According to HSE06, Hf2CoN2 [I4/mmm] (remark: doubtful) has a largest on-site spin moment of 1.127 μ_B. At the mBEEF level, Cu4CoSn2S7 [C2] (remark: not the ground state) shows a largest on-site spin moment of 2.365 μ_B. Measurements on unstrained Sr2IrO4 (tetragonal layered perovskite, I41/acd) find an ordered moment of 0.208 μB (single crystal, for Ir, 4 K, single-crystal neutron diffraction). At the HLE16 level, tetragonal strontium iridium oxide (Sr2IrO4) [P4/mmm] (biaxial ε_∥ = -3%, (100) plane) shows a largest on-site spin moment of 1.611 μ_B. At the rVV10 level, tetragonal O [P4_2/mnm] (at p = 4.5 GPa) shows a largest on-site spin moment of 0.810 μ_B. According to HSEsol, tetragonal lead molybdenum fluoride (PbMoF6) [I4/m] has a largest on-site spin moment of 1.273 μ_B. In experiments on VMoO5 (P4/n), the ordered moment is 0.41 μB (for V, 2 K, neutron powder diffraction). At the mBEEF level, tetragonal vanadium molybdenum oxide (VMoO5) [P4/n] (remark: doubtful) shows a largest on-site spin moment of 1.053 μ_B. According to PBEsol, cubic Ba1 Ca1 In1 O6 Ru1 [F-43m] (remark: not the ground state) has a largest on-site spin moment of 1.625 μ_B. According to rMS-RPBEl, orthorhombic sodium manganese sulfide (Na2MnS2) [Ibam] (remark: not the ground state) has a largest on-site spin moment of 4.281 μ_B. According to HSE06, trigonal cesium lithium vanadium iodide (Cs2LiVI6) [P-3m1] (under uniaxial strain of +3% in the [0001] direction) has a largest on-site spin moment of 1.993 μ_B. At the r2SCAN level, HfZrMoTiO8 [P222] (-0.8% uniaxial strain along [010]) shows a largest on-site spin moment of 1.194 μ_B, an E_strain of 0.662 meV atom⁻¹ and an applied uniaxial stress (σ > 0 for tension) of -2.552 GPa. At the r2SCAN-L level, rhombohedral nickel chromium titanium oxide (NiCr2TiO6) [R3] shows a largest on-site spin moment of 2.785 μ_B. At the PBEsol+SOC level, triclinic Ni2 O10 P2 U1 [P-1] shows a largest on-site spin moment of 1.558 μ_B and a largest absolute orbital contribution to an atom's magnetic moment of 0.160 μ_B. According to LDA+U, monoclinic copper nickel oxide (Cu2NiO2) [C2/c] (up-up-down-down spin configuration) has a largest on-site spin moment of 1.517 μ_B and a ΔE with respect to the FM-start solution of 2.781 meV per Ni atom. According to HSE06, trigonal chromium platinum fluoride (CrPtF6) [P-31c] has a largest on-site spin moment of 2.812 μ_B. According to vdW-DF2, rhombohedral vanadium chromium oxide (VCrO2) [R-3m] (parallel (FM) spin order) has a largest on-site spin moment of 2.329 μ_B. According to HSE06, orthorhombic S1 Se3 V2 [Pmn2_1] (biaxial ε_∥ = -1.5%, (001) plane) has a largest on-site spin moment of 1.436 μ_B. At the SOGGA11 level, triclinic magnesium manganese nitride (Mg2MnN3) [P-1] (under uniaxial strain of -2% in the [001] direction) shows a largest on-site spin moment of 0.856 μ_B. According to PBE+U, orthorhombic strontium cobalt niobium oxide (Sr3CoNbO7) [Aea2] has a largest on-site spin moment of 2.940 μ_B. According to rSCAN, tetragonal sodium nickel oxide (Na3NiO2) [P4_2/mnm] has a largest on-site spin moment of 0.851 μ_B. When Cu2FeSiS4 (Pmn21) is measured, the ordered moment is 2.9 μB (for Fe, give or take 0.1, at 2 K, by neutron diffraction, on a powder). According to HSE06, wurtz-stannite Cu2FeSiS4 (parallel (FM) spin order) has a largest on-site spin moment of 3.449 μ_B. According to PBEsol, cubic strontium chromium tantalum oxide (Sr2CrTaO6) [Fm-3m] (antiferromagnetic order between adjacent (111) planes) has a largest on-site spin moment of 2.576 μ_B and a ΔE vs. ferromagnetic start of -64.62 meV per Cr atom. At the LDA level, rhombohedral lithium osmium fluoride (LiOsF6) [R-3] shows a largest on-site spin moment of 2.119 μ_B. At the PBEsol+SOC level, cubic intermetallic Mn2CoAl [F-43m] (biaxial ε_∥ = -1.5%, (110) plane) shows a largest on-site spin moment of 3.007 μ_B and a largest absolute orbital contribution to an atom's magnetic moment of 0.057 μ_B. At the r2SCAN+D3(BJ) level, orthorhombic Br2 O1 V1 [Immm] (antiferromagnetic order between adjacent (110) planes) shows a largest on-site spin moment of 1.017 μ_B and a total energy referenced to the ferromagnetically initialised calculation of 5.81 meV per V atom.